Simulation summary

lutetia (Lu2O3) (Pmma) was studied in PBE, where its V/N equals 14.3 Å3/atom. When Lu2O3 (I213) is measured, the volume is 14.02 Å³/atom (diffraction).
ZnSiTe3 (C2/m) was studied in r2SCAN, where its V/N equals 35.5 Å3/atom.
Within r2SCAN, Zr3InB (Pm-3m) is found to have a V/N of 20.2 Å3/atom.
Within r2SCAN+rVV10, LiPH3Cl (P21/m) is found to have a V/N of 14.2 Å3/atom.